Calculations on B1 N2 Sc1 in I4_1/amd (external pressure of 5 GPa) with GGA-PBEsol yield a V/N of 9.4 Å³/atom. With WC, we obtain for Cd1 Pb1 Te2 in Pmn2_1 a V/N of 30.9 Å³/atom. In the lab, MgTe (P63mc) shows a volume of 33.00 Å³/atom (diffraction). Calculations on wurtzite magnesium telluride with DFT-LDA yield a V/N of 32.9 Å³/atom. As measured, Li (Im-3m) has a volume of 21.61 Å³/atom (293 K, diffraction). With GGA-PBEsol, we obtain for body-centered cubic elemental lithium a V/N of 20.3 Å³/atom. Calculations on Ba2 Bi1 Nb1 O6 in P4/mmm (external pressure of 10 GPa) with GGA-PBEsol yield a V/N of 14.5 Å³/atom. Calculations on Cr1 Mn2 Ni3 P3 in Amm2 ((010) plane strained biaxially by -1%) with PET-OMat-S (machine-learned potential) yield a V/N of 11.3 Å³/atom. With PET-OMat-S (machine-learned potential), we obtain for C4 Hf3 N1 Zr2 in Cm a V/N of 12.6 Å³/atom. Calculations on Ga1 Lu1 O3 in C2/m with GGA-PBE yield a V/N of 13.2 Å³/atom. With PET-OMat-S (machine-learned potential), we obtain for InAlPSb in Pmm2 (+2.25% uniaxial strain along [100]) a V/N of 28.3 Å³/atom. With GGA-PBE, we obtain for Al3 Cu3 Pt2 in P-6m2 a V/N of 15.1 Å³/atom. With GFN1-xTB (tight binding), we obtain for As2 B3 N6 Y1 in P3m1 (external pressure of 8 GPa) (remark: doubtful: it relaxed to a cell whose proportions differ from the given one's by over 8%) a V/N of 9.8 Å³/atom. Calculations on RuFe in Cmmm with PET-OMat-S (machine-learned potential) yield a V/N of 13.2 Å³/atom. Calculations on C1 Ge2 Si4 Sn1 in P3m1 (P3m1 ordered phase, 23% dissimilar pairs) with PET-MAD-S 1.6 (machine-learned potential) yield a V/N of 19.6 Å³/atom. Calculations on F4 Mn1 Ni1 in Cmmm (uniaxially strained by -2.4% along [100]) with GGA-PBEsol yield a V/N of 11.7 Å³/atom. With GGA-PBE, we obtain for CuAu-ordered InGaP2 in P-4m2 a V/N of 23.8 Å³/atom. With PBEsol+D3(BJ), we obtain for sodium tetrachloroindate in R-3m a V/N of 22.7 Å³/atom.